DFT results

Crystal & Symmetry & Theory & Volume per atom [Å³/atom] & experimental value \\
\hline
VOBr & #123 & r²SCAN+rVV10 & 17 & VOBr (Pmmn): volume = 17.92 Å³/atom (diffraction) \\
CsPb$_2$Cl$_4$F & #140 & r²SCAN+rVV10 & 28 & - \\
Y2(CO3)2(SO4) & C2 & r²SCAN & 14 & - \\
Sr2PmAlO5 & P4mm & r²SCAN & 13 & - \\